First-principles data

crystal	space group	functional	cell volume per atom [Å3/atom]	experiment
ordered Ga0.5Al0.5P	P-4m2	PET-MAD-S 1.6 (machine-learned potential)	20.4	-
ordered Sn0.875Ge0.125	P-43m	GFN1-xTB (tight binding)	32.7	-
scheelite-type LuVO4	I41/a	DFT (PBEsol)	11.2	LuVO4 (I41/amd): volume = 12.80 Å³/atom (298 K, diffraction)
Al6P2As3Sb	Cm	GFN1-xTB (tight binding)	22.0	-
Cs2CdSe2O6	R-3m	DFT (PBEsol)	18.4	volume = 18.52 Å³/atom (298 K, diffraction)
Sr2Sb2BiP	Imma	DFT (r2SCAN)	32.8	-
tetragonal platinum monosulfide	-	PET-MAD-S 1.6 (machine-learned potential)	18.6	volume = 18.36 Å³/atom (diffraction)
ordered Ge0.5Si0.5O2	C222_1	DFT (PBEsol)	14.6	-
Ba2SnAs2	Cmc21	DFT (PBEsol)	31.8	-
half-Heusler TaFeSb	-	DFT (PBEsol)	17.0	-
Rh3Si2	P-3m1	PET-OMat-S (machine-learned potential)	14.1	-
TiVO4	I-4m2	DFT (PBEsol)	11.0	-
CuInTe2	I-42d	MACE-MPA-0 (machine-learned potential)	31.3	volume = 29.33 Å³/atom (diffraction)
Mg4TeS3	Pm-3m	PET-OMAD-S (machine-learned potential)	19.7	-
CoCu	P-6m2	DFT (LDA)	10.5	-
ordered Ga0.5Al0.5As	Cm	DFT (r2SCAN)	22.8	-
MgSnN2	R3m	DFT (PBE)	14.5	-
In2AlBAs4	Pmm2	MACE-MPA-0 (machine-learned potential)	23.9	-
ordered In0.5Al0.5Sb	P3m1	DFT (PBEsol)	31.9	-
ordered Ga0.5Al0.5N	Pmn2_1	LAK	11.1	-
ScInO3	R32	DFT (r2SCAN)	12.2	-
GaAl2N3	Cmc2_1	DFT (PBEsol)	10.8	-
TiZrGe2Si2	F222	DFT (PBEsol)	15.9	-
CuAl5	Cmmm	EAM (force field)	14.4	-